Simulation summary

Au₄Ag (#139), In_Ag defect, site fraction 1/5 / DFT (r2SCAN) (remark: doubtful: the k-mesh, or the interpolation on it, may be too coarse) / lattice constant a: 2.935 Å / lattice constant c: 20.45 Å
ordered Mg₀.₂₅Zn₀.₇₅Te (#156) / sX-LDA / calculated band gap: 1.96 eV [observed: Mg0.25Zn0.75Te (alloy, F-43m): band gap 2.4 eV (UV-vis-NIR transmittance)]
Ti₂CrZn (110) (#123), d_slab = 8.7 Å / TM / density of states within about 0.2 eV of the Fermi level: 1.344 states/eV per atom
VGeSb (#129) / hybrid DFT (HSE06) / density of states within about 0.2 eV of the Fermi level: 0.159 states/eV per atom
NiCu₂Sn₄ (0001) (#166), d_slab = 8.8 Å / hybrid DFT (HSE06) / calculated band gap: 0.00 eV
Mg₂RhAu₄ (#139), neutral Rh_Au defect, 28-atom supercell / SCAN+rVV10 / density of states within about 0.4 eV of the Fermi level: 0.487 states/eV per atom
AgAl₅Se₈ (#111) / DFT (r2SCAN) / density: 4.153 g/cm³ / mean distance to the nearest neighbour: 2.398 Å / lattice constant a: 5.465 Å / lattice constant c: 11.71 Å / mean distance from Al to its 4 nearest neighbours: 2.411 Å
In₂TaNbO₈ (#3) / DFT (LDA) (remark: doubtful: it includes the strain energy of another functional's geometry) / formation energy: -2.65 eV per atom